Q: What does DFT (PBEsol) give for Sc3InN4 (R-3m) (-1.5% uniaxial strain along [0001])?
A: The energy relative to the unstrained cell is 2.989 meV/atom and the uniaxial stress, positive in tension is -5.326 GPa.

Task: estimate the DFT (PBE) result for cubic Laves phase LaAl2 (Fd-3m) (remark: doubtful: the k-mesh, or the interpolation on it, may be too coarse).
Answer: density of states within about 0.2 eV of the Fermi level 0.646 states/eV per atom

Task: estimate the GLLB-SC result for 3R-MoTe₂ (R3m).
Answer: hole mass (harmonic mean over directions) 1.517 m_e

Task: estimate the revTPSS result for Pt (Fm-3m) (at 1.5 GPa).
Answer: volume 14.9 Å³ per atom
Measurements on Pt (Fm-3m) at ambient pressure find a volume of 15.08 Å³/atom (diffraction).

Task: estimate the DFT (PBE) result for Dy3NiGaSe7 (P63).
Answer: formation energy -1.57 eV per atom

Task: estimate the DFT (PBEsol) result for monoclinic Hf₂TiN₃ (C2/m).
Answer: lattice constant a 13.61 Å, lattice constant b 3.128 Å, lattice constant c 6.227 Å, density 11.51 g/cm³, mean distance to the nearest neighbour 2.167 Å and β of the conventional cell 103.4 °

Task: estimate the PBE+D3(BJ) result for SiSe2 (Ibam) (-3.6% uniaxial strain along [001]).
Answer: lattice constant a 5.623 Å, lattice constant b 9.888 Å, lattice constant c 5.630 Å, density 3.948 g/cm³, mean distance to the nearest neighbour 2.289 Å and shortest distance from Se to its first shell of neighbours 2.289 Å
Measurements on SiSe2 (Ibam) find a = 6.003 Å (quoted from Pearson's Handbook, on the paper's own axes). Measurements on unstrained SiSe2 (Ibam) find a density of 3.65 g/cm³.

Q: What does PET-OMat-S (machine-learned potential) give for monoclinic Ta₄Co₆RuCu (Cm)?
A: The volume is 13.2 Å³ per atom.

Q: What does SevenNet-l3i5 (machine-learned potential) give for GeSi3O8 (C2)?
A: The volume is 15.4 Å³ per atom.

Task: estimate the EAM (force field) result for Bh CoPt (P-6m2).
Answer: elastic constant C44 58.20 GPa, Poisson's ratio (Hill average) 0.386, longitudinal speed of sound in a polycrystal 4.398 km/s, transverse speed of sound in a polycrystal 1.894 km/s and elastic Debye temperature 273.1 K

Q: What does revPBE give for cubic ZnFe₂S₄ (Fd3̄m)?
A: The magnetic moment is 0.29 μB per atom.

Task: estimate the DFT (r2SCAN) result for hexagonal MoP (P6₃/mmc) (-1.5% axial strain in the [11̄00] direction).
Answer: volume 14.3 Å³ per atom
When unstrained MoP (P-6m2) is measured, the volume is 14.35 Å³/atom (diffraction).